Calculated properties

With r2SCAN, we obtain for Cu₈NbTaTi₂ (space group C2/m) (ε_biax = +2% in the (010) plane, all other strains zero) a frequency of the lowest Γ-point optical mode (negative values denote imaginary frequencies) of 79.40 1/cm.
Calculations on Ni2Ga2Sn (space group P-3m1) (-4.5% biaxial strain in the (0001) plane) with r2SCAN yield a volume per atom of 14 Å3/atom.
Calculations on MgGeF6 (space group Fm-3m) with HSE06 yield a calculated energy gap of 8.4 eV.
Calculations on Ca₂O₃Sr (space group P-3m1) (at 2 gigapascals) with r2SCAN yield a volume per atom of 15 Å3/atom.
With MEAM (force field), we obtain for D022 Ni₃V (space group I4/mmm) (ε_biax = +1.5% in the (001) plane) a volume per atom of 12 Å3/atom. As measured, unstrained Ni3V (I4/mmm) has a volume of 11.14 Å³/atom (diffraction).
With PBEsol, we obtain for ordered Ge₀.₅Si₀.₅O₂ (space group Cc) a static dielectric constant ε0 of 5.
With rVV10, we obtain for AlB₂Ga₂N₅ (space group Imm2) an arithmetic mean of the Voigt and Reuss shear moduli of 142.4 GPa, a polycrystalline Young's modulus (Hill) of 352.4 GPa, a Poisson's ratio (Voigt–Reuss–Hill average) of 0.237, a Vickers hardness (empirical model) of 21.50 GPa and a longitudinal sound velocity vl (polycrystalline) of 9.374 km s⁻¹.
Calculations on LaNaOS (space group P4/nmm) with BEEF-vdW yield an electron effective mass of 0.42 m₀.
Calculations on α-SnS (space group Pnma) with PBEsol on HSE06 bands + spin-orbit coupling (remark: doubtful) yield an orientation-averaged mobility of holes at 300 K of 35.72 cm²/(V s). Measurements on it find a hole mobility of 90 cm²/(V s) (single crystal, 1e+18 carriers per cm³, 300 K, p-type).
With r2SCAN, we obtain for KO₂Sc (space group P6₃/mmc) (in the KLuO₂ lattice) a calculated lowest direct bandgap of 4.514 eV.
With r2SCAN, we obtain for AuBr₃Cs₃Rb (space group Amm2) an E_f of -1.6 eV per atom.
Calculations on Fe₂GaMn (space group Fm-3m) (in the MnFe₂Si lattice) with HSE06 yield a calculated energy gap of 0.0 eV.
Calculations on ordered Cd₀.₄Zn₀.₆Te (space group I-4m2) with PBEsol yield a Debye temperature ΘD from the average sound velocity of 194.1 K.
With OFR2, we obtain for O₂SrTl₂ (space group R-3m) an electron effective mass of 0.25 m₀.
Calculations on lanthanum oxybromide (space group P4/nmm) (at 1.5 gigapascals) with r2SCAN (remark: without LO-TO splitting) yield a highest optical phonon frequency at Γ of 453 1/cm.
With GFN1-xTB (tight binding), we obtain for NbPt₂S₂Se₄ (space group P3m1) a frequency of the lowest Γ-point optical mode (negative values denote imaginary frequencies) of -117.8 1/cm.